Simulation summary

CoCu [P-6m2] by PW91 => electronic density of states near the Fermi level (within about 0.2 eV) 1.064 states/eV per atom, mean magnitude of the group velocity on the Fermi surface 2.987 10⁵ m/s, spin polarisation near the Fermi level -66.96 %, maximum site-projected spin moment 1.511 μB
orthorhombic TiNbO4(010) [#30], film 4.7 angstroms in thickness by DFT (PBE) (remark: doubtful: it includes the strain energy of another functional's geometry) => surface energy γ 1.26 J/m2
orthorhombic MnNiF4 [#65], neutral missing Mn atom, 24-atom simulation cell by HSE06 hybrid DFT => calculated widest band gap in the vicinity of the Fermi level 1.927 eV, calculated gap between the highest occupied and lowest unoccupied levels 1.580 eV, net spin magnetic moment per cell 5 μB, maximum site-projected spin moment 4.191 μB
WC-type VN [P-6m2] by MACE-MPA-0 (machine-learned potential) => V/N 8.8 Å³ per atom; vs observed: VN (Fm-3m): volume 8.82 Å³/atom (293 K, diffraction)
SrAl4 [I4/mmm], (100) surface, 8.8 Å film by DFT (PBE) (remark: doubtful: it includes the strain energy of another functional's geometry) => surface energy γ 0.86 J/m2
CrSn2, (0001) slab, thickness ~7 Å, Mo replacing the outermost Cr atoms by DFT (PBEsol) => electronic density of states near the Fermi level (within about 0.2 eV) 0.848 states/eV per atom, maximum site-projected spin moment 2.976 μB
FeB-type hafnium monosilicide [#62], neutral Si self-interstitial, 32-atom supercell, Hf-rich conditions by PET-OMat-S (machine-learned potential) => formation enthalpy 5.92 eV
monoclinic CoNiGeSi(100) [#4], film 9.0 angstroms in thickness by r2SCAN meta-GGA => electronic density of states near the Fermi level (within about 0.2 eV) 0.595 states/eV per atom
trigonal ScGe2SbSe5 [#156], atomically thin sheet, 1L nanosheet by DFT-LDA => calculated band gap E_g 0.73 eV
IrWO5 [Amm2], neutral O vacancy (next to 2 Ir and 1 W), 28-atom cell, from the pure elements by DFT (PBE) (remark: doubtful: it includes the strain energy of another functional's geometry) => formation enthalpy 2.18 eV
In2Ga2AlAs5 [Cm] by SevenNet-l3i5 (machine-learned potential) => V/N 26.0 Å³ per atom
monoclinic Sn2TeS2Se [#8] by PBE+D3(BJ) => unit-cell edge length a 13.72 Å, unit-cell parameter b 3.838 Å, c-axis lattice parameter 6.589 Å, ρ_calc 5.545 g/cm³, average distance from each atom to its closest neighbor 2.658 Å, angle β between the conventional lattice vectors a and c 118.7 deg
orthorhombic Ta2V(001) [#69], film 13.3 angstroms in thickness by MACE-MPA-0 (machine-learned potential) => surface energy γ 2.30 J/m2
monoclinic AsPTe3 [#12] by r2SCAN+D3(BJ) => avg. interlayer spacing 7.253 Å
tetragonal zirconia(100), film 9.0 angstroms in thickness by DFT-LDA => E_vac − E_VBM 5.47 eV
Be8SbTe7 [Fmm2], close pair by PBE+D3(BJ) (remark: doubtful: it includes the strain energy of another functional's geometry) => pair interaction energy E_int (negative values indicate attraction) -0.055 eV
monoclinic PbCd2SeTe2 [#8] by HSE06 hybrid DFT => calculated widest band gap in the vicinity of the Fermi level 1.794 eV, calculated gap between the highest occupied and lowest unoccupied levels 1.794 eV
face-centered cubic gold by PET-MAD-S 1.6 (machine-learned potential) => shear modulus (VRH average) 22.07 GPa, Young's modulus E in the Hill approximation 62.33 GPa, second-order elastic constant C11 140.4 GPa, second-order elastic constant C12 106.7 GPa, second-order elastic constant C44 26.44 GPa; vs observed: shear modulus 28 GPa (fcc, 293 K), Young's modulus 78 GPa (isotropic), C11 192.5 GPa (fcc, single crystal, 300 K), C12 159 GPa (fcc), C44 42 GPa (fcc, 298 K)
cubic ScTaRu2(110) [#225], film 11.1 angstroms in thickness by DFT (PBE) => vacuum work function 4.24 eV
HfSnS2Se2, S-site Cl in a sheet, 25% Cl doping by DFT (PBEsol) => electronic density of states near the Fermi level (within about 0.4 eV) 0.177 states/eV per atom
tetragonal Al2PSb [#115] by DFT (PBE) => unit-cell edge length a 4.140 Å, c-axis lattice parameter 5.877 Å
tetragonal lithium thiogallate(110) [#122], film 8.0 angstroms in thickness by DFT (PBE) => average distance from each atom to its closest neighbor 2.293 Å, slab thickness between the outermost nuclei 6.589 Å, separation of the closest pair of atoms 2.170 Å
tetragonal PdPt5Ga2 [#139] by WC => electronic density of states near the Fermi level (within about 0.4 eV) 0.650 states/eV per atom
cubic Zr3InN4 [#221] by DFT (PBE) => ρ_calc 7.367 g/cm³, average distance from each atom to its closest neighbor 2.322 Å, unit-cell edge length a 4.645 Å, In–neighbour distance averaged over the 6 closest atoms 2.322 Å, Zr–neighbour distance averaged over the 6 closest atoms 2.322 Å
hexagonal ZrMoN2(11-20) [#187], film 9.0 angstroms in thickness by rev-vdW-DF2 => vacuum work function 3.95 eV
Ruddlesden-Popper barium orthoplumbate(001) [#139], film 19.9 angstroms in thickness by PBE+D3(BJ) => E_vac − E_VBM 3.96 eV
tetragonal YScInN3 [#107], neutral Sc on the Y site, supercell size: 30 atoms, reference: pure elements by r2SCAN meta-GGA (remark: doubtful: it includes the strain energy of another functional's geometry) => formation enthalpy -0.53 eV
CsGaTe2 [C2/c], neutral Cs vacancy (10-fold site), 32-atom cell, from the pure elements by DFT (PBEsol) => formation enthalpy 2.94 eV
monoclinic RbAuBr3(010) [#12], film 11.2 angstroms in thickness by DFT (PBE) => average distance from each atom to its closest neighbor 2.684 Å, slab thickness between the outermost nuclei 10.98 Å, separation of the closest pair of atoms 2.448 Å
orthorhombic magnesium diselenite [#60], Se-site In, 1 of 8 replaced by DFT-LDA (remark: doubtful: it includes the strain energy of another functional's geometry) => substitution energy 0.68 eV
rhombohedral CdZnS2 [#160], neutral Zn on the S site (next to 3 Cd and 1 Zn), 28-atom simulation cell by DFT (PBEsol) => calculated widest band gap in the vicinity of the Fermi level 1.345 eV, calculated gap between the highest occupied and lowest unoccupied levels 0.408 eV
monoclinic Ga4PAs2Sb [#8] by DFT (PBE) (remark: doubtful) => shear modulus (VRH average) 38.14 GPa, Young's modulus E in the Hill approximation 93.98 GPa, ν_H 0.232, empirically predicted hardness H_V 5.759 GPa, polycrystalline longitudinal elastic wave velocity v_l 4.707 km/s, transverse elastic wave velocity in the polycrystal 2.780 km/s